spinel LiTi2O4 in Fd-3m | DFT (PBEsol) | lattice parameter a 8.358 Å; vs measured: a = 8.403 Å (normal spinel, powder x-ray diffraction)
bcc elemental chromium | DFT (PBE) (remark: doubtful) | lattice parameter a 2.848 Å | volumetric mass density 7.478 g/cm3 | mean nearest-neighbour distance 2.466 Å | closest atom–atom distance 2.466 Å; vs measured: a = 2.88 Å, density = 7.2 g/cm³ (bcc, 293 K)
B1 zinc monoxide | DFT (PBE) (remark: doubtful) | lattice parameter a 4.339 Å | mean nearest-neighbour distance 2.169 Å; vs measured: a = 4.275 Å (rocksalt, powder, 298 K, quenched to 1 bar, X-ray diffraction)
In2Sc3N5 in C2/m | r2SCAN meta-GGA | lattice parameter a 10.23 Å | lattice parameter b 4.574 Å | cell length c 7.217 Å | volumetric mass density 6.026 g/cm3 | mean nearest-neighbour distance 2.247 Å | lattice angle β of the conventional cell 134.8 degrees
WVN2 in P-6m2 | DFT (PBEsol) | lattice parameter a 2.789 Å | cell length c 16.52 Å
Hg2Mg2TeSe3 in R3m, bromine incorporated on the selenium sublattice (site 2 of 3), 1 out of 12 | DFT (PBEsol) | lattice parameter a 4.406 Å | cell length c 42.19 Å | average distance from the dopant site to its 4 nearest neighbors 2.913 Å | ΔV_atom/V_atom 1.692 %
titanium(IV) oxide-II, gallium incorporated on the titanium sublattice, 25% Ga doping | r2SCAN meta-GGA | lattice parameter a 4.510 Å | lattice parameter b 5.586 Å | cell length c 4.906 Å | average distance from the dopant site to its 6 nearest neighbors 1.980 Å | ΔV_atom/V_atom 0.753 %
AlInSb2 in P-4m2, tin incorporated on the antimony sublattice, 1 out of 16 | DFT (PBEsol) | lattice parameter a 4.465 Å | cell length c 6.376 Å | average distance from the dopant site to its 4 nearest neighbors 2.707 Å | ΔV_atom/V_atom -0.034 %
Cd2K2O3 in P21/c | DFT (PBEsol) | lattice parameter a 6.442 Å | lattice parameter b 6.581 Å | cell length c 6.799 Å | volumetric mass density 4.594 g/cm3 | mean nearest-neighbour distance 2.309 Å | lattice angle β of the conventional cell 118.3 degrees
ThCu2Si2 in I4/mmm | r2SCAN meta-GGA | lattice parameter a 4.119 Å | cell length c 9.743 Å | volumetric mass density 8.346 g/cm3 | mean nearest-neighbour distance 2.546 Å | closest atom–atom distance 2.387 Å; vs measured: a = 4.104, c = 9.864 Å (ThCr2Si2 type, X-ray diffraction)
BST 50/50 in I4mm | DFT (PBEsol) | lattice parameter a 5.557 Å | cell length c 7.932 Å
WTeO6 in R-3, niobium incorporated on the tungsten sublattice, biaxially strained by +1% in the ordered crystal's own (0001) plane, 1 out of 4 | DFT (PBE) | lattice parameter a 5.223 Å | cell length c 13.32 Å | average distance from the dopant site to its 6 nearest neighbors 1.964 Å | ΔV_atom/V_atom 1.027 %
titanium monosilicide in Cmmm | DFT (PBE) | lattice parameter a 3.657 Å | lattice parameter b 4.189 Å | cell length c 3.811 Å
MoVS4 in P-3m1, P substituting for S (site 3 of 4), 4.17% P | PBE+D3(BJ) | lattice parameter a 3.150 Å | cell length c 23.44 Å | average distance from the dopant site to its 3 nearest neighbors 2.365 Å | ΔV_atom/V_atom -0.582 %
CdSc2S4 in I-4, Pb substituting for Sc (site 2 of 2), 1 in 10 | DFT (PBE) | lattice parameter a 5.826 Å | cell length c 11.52 Å | average distance from the dopant site to its 4 nearest neighbors 2.702 Å | ΔV_atom/V_atom 1.464 %
SnSi4Ge5 in Cm, carbon incorporated on the germanium sublattice (site 5 of 5), 1 out of 15 | DFT (PBEsol) | lattice parameter a 13.07 Å | lattice parameter b 3.937 Å | cell length c 9.678 Å | average distance from the dopant site to its 4 nearest neighbors 2.055 Å | ΔV_atom/V_atom -4.355 %